{"formula": "trigonal platinum dibismuthide", "sg": "P31m", "observed": "PtBi2 (Pa-3): volume 25.08 Å³/atom (diffraction)", "xc": "PBEsol", "atomic volume [Å3/atom]": 26}
{"formula": "TiCr3O6", "sg": "R3", "case": "-1% uniaxial strain along [1-100]", "xc": "MACE-MPA-0 (machine-learned potential)", "E_strained − E_unstrained [meV atom⁻¹]": 0.561, "σ (uniaxial, tension positive) [GPa]": -1.696}
{"formula": "BaCdPb2", "sg": "Amm2", "xc": "LAK", "remark": "doubtful: it includes the strain energy of another functional's geometry", "ΔEf [eV/atom]": -0.2}
{"formula": "RuO4", "sg": "C2/c", "case": "at 6 GPa", "xc": "LDA", "atomic volume [Å3/atom]": 11}
{"formula": "Ge5SnN8", "sg": "Pm", "xc": "PBE", "crystallographic density Dx [g/cm³]": 5.252, "average nearest-neighbor distance [angstrom]": 1.867, "lattice parameter a [angstrom]": 8.198, "b lattice parameter [angstrom]": 3.170, "lattice parameter c [angstrom]": 8.284, "conventional-cell β [°]": 119.3}
{"formula": "Cd2SSe", "sg": "R3m", "case": "-1% biaxial strain in the (0001) plane", "xc": "PBEsol", "lattice parameter a [angstrom]": 4.170, "lattice parameter c [angstrom]": 20.86, "crystallographic density Dx [g/cm³]": 5.325, "average nearest-neighbor distance [angstrom]": 2.545, "shortest Cd nearest-neighbour distance [angstrom]": 2.518, "maximum first-shell Cd–neighbour separation r_max [angstrom]": 2.632}
{"formula": "CsAg3O2", "sg": "P-3m1", "case": "biaxial ε∥ = -1.6%, (0001) plane", "xc": "HSE06@PBE", "calculated VBM–CBM gap [eV]": 2.5}
{"formula": "cubic perovskite CsCdF3", "sg": "Pm-3m", "xc": "PBEsol0", "calculated Eg (direct) [eV]": 6.996}
{"formula": "ScIn3O6", "sg": "R32", "case": "R32 order with 38% unlike pairs", "xc": "WC", "calculated VBM–CBM gap [eV]": 1.9}
{"formula": "PZT 50/50", "sg": "P4/mmm", "case": "with the lattice vectors of Ba2ZrTiO6", "xc": "PBEsol", "directionally averaged hole effective mass (harmonic mean) [m0]": 0.453}
{"formula": "ThPt3", "sg": "Pm-3m", "xc": "r²SCAN+SOC", "atomic volume [Å3/atom]": 19}
{"formula": "NiCo2B", "sg": "Pnma", "case": "+2.25% biaxial (001) strain at constant perpendicular cell length", "xc": "PBEsol", "average nearest-neighbor distance [angstrom]": 2.037, "shortest Ni nearest-neighbour distance [angstrom]": 2.031, "maximum first-shell Ni–neighbour separation r_max [angstrom]": 2.060}
{"formula": "GeSiO4", "sg": "P21212", "case": "biaxial ε∥ = +1.2%, (100) plane", "xc": "GLLB-SC", "calculated Eg (direct) [eV]": 5.234}
{"formula": "SnGe3S4", "sg": "Pm", "case": "under uniaxial strain of +1% in the [100] direction", "xc": "optB88-vdW", "atomic volume [Å3/atom]": 23}
{"formula": "BeHg2Zn2O5", "sg": "C2/m", "xc": "PBE", "ΔEf [eV/atom]": -0.9}
{"formula": "Bi5Sb3", "sg": "R3m", "case": "at 4.5 GPa", "xc": "r²SCAN+rVV10", "atomic volume [Å3/atom]": 31}
{"formula": "CsRbF2", "sg": "P4/mmm", "xc": "PET-MAD-S 1.6 (machine-learned potential)", "ΔEf [eV/atom]": -2.9}
{"formula": "ZrPtGe", "sg": "F-43m", "xc": "GLLB-SC", "directionally averaged hole effective mass (harmonic mean) [m0]": 0.367}
{"formula": "WC-type molybdenum phosphide", "case": "under uniaxial strain of +0.8% in the [11-20] direction", "observed": "unstrained MoP (P-6m2): volume 14.35 Å³/atom (diffraction)", "xc": "PBE", "atomic volume [Å3/atom]": 15}
{"formula": "Mg2CdZnS4", "sg": "P3m1", "case": "with the lattice vectors of Mg2CdZnSe4", "xc": "PET-OMAD-S+D3(BJ) (machine-learned potential)", "C44 [GPa]": 19.04, "Poisson's ratio from the Hill-averaged bulk and shear moduli": 0.252, "polycrystalline longitudinal sound velocity [km/s]": 4.623, "transverse sound velocity vt of the polycrystalline aggregate [km/s]": 2.664, "Debye temperature (elastic) [K]": 301.8}
{"formula": "rutile tin dioxide", "sg": "P42/mnm", "case": "biaxial ε∥ = +0.8%, (001) plane", "observed": "unstrained SnO2 (P42/mnm): volume 11.92 Å³/atom (diffraction)", "xc": "revTPSS", "atomic volume [Å3/atom]": 12}
{"formula": "TaNbAsP", "sg": "Imm2", "case": "+2.4% biaxial strain in the (001) plane", "xc": "WC", "calculated VBM–CBM gap [eV]": 0.0}
{"formula": "Li2HgSi2O6", "sg": "R-3", "xc": "PBE", "electron effective mass [m0]": 0.42}
{"formula": "ScInN2", "sg": "P-3m1", "xc": "PBEsol", "crystallographic density Dx [g/cm³]": 6.600, "average nearest-neighbor distance [angstrom]": 2.268, "lattice parameter a [angstrom]": 3.227, "lattice parameter c [angstrom]": 15.72, "average nearest-neighbor distance at the 6-coordinate In site [angstrom]": 2.305}